DFT results

| Crystal | Symmetry | Method | Atomic volume [A^3/atom] | experiment |
|---|---|---|---|---|
| trigonal carbon dioxide | No. 152 | r²SCAN | 7 | CO2 (Pa-3): volume 14.82 Å³/atom (150 K, diffraction) |